Calculated properties

Task: estimate the r2SCAN result for W7CuC8 (space group Fm-3m) (no spin).
Answer: crystallographic density D_x 14.59 g/cm^3, E_coh 7.17 eV/atom and DOS(E_F) 0.346 per eV per atom

Q: What does r²SCAN+rVV10 give for Li2CuSbS4 (space group #121)?
A: The net magnetic moment μ is 0.00 Bohr magnetons per atom.

Q: What does r²SCAN+rVV10 give for zinc indium selenide (space group #227)?
A: The modulus of rigidity (G) is 25 GPa and the Young's modulus of elasticity is 67 GPa.

Task: estimate the r2SCAN result for the (001) surface of Ta2Fe3Co4Pd9 (space group #123).
Answer: specific surface energy 1.52 J m⁻²

Task: estimate the HSE06 result for cation-ordered rock-salt lithium orthoniobate.
Answer: calculated bandgap energy 5.51 eV

Q: What does r2SCAN give for the (100) surface of calcium selenite (space group #14)?
A: The E_vac − E_VBM is 6.26 eV.

Q: What does r2SCAN give for interstitial O in Hf2AsTe (space group P63/mmc)?
A: The O binding energy (one added atom) is 3.05 eV, the ΔV_rel(O_i) is 11.0 Å³ and the change in total magnetic moment of the cell on adding one O atom is 0.00 μB.

Q: What does r2SCAN give for HfTiO4 (space group I-4m2)?
A: The ΔE_f is -3.52 eV/atom.
In the lab, HfTiO4 (orthorhombic alpha-PbO2 type, disordered, Pbcn) shows a formation enthalpy of -2034 kJ/mol (powder, 298 K, oxide-melt solution calorimetry with tabulated oxide enthalpies).

Task: estimate the r²SCAN+D4 result for GeSbBr (space group #164).
Answer: B_0 19 GPa

Task: estimate the r2SCAN result for lead(IV) oxide (space group #61).
Answer: modulus of rigidity (G) 58 GPa and Young's modulus of elasticity 153 GPa

Q: What does the study of a defect (r²SCAN, against HSE06's band edges) give for the H_{i} defect in chalcopyrite zinc silicon arsenide (space group #122)?
A: The ΔH_f of the defect at E_F = E_VBM + E_g/2 in its most favorable growth limit is 1.84 eV.

Task: estimate the PBEsol result for RaIrAl4 (space group #51) (compare: mixture).
Answer: V_0 (PBEsol) 21.86 Å^3/atom and PBEsol formation enthalpy ΔH_f at 0 K -0.458 eV/atom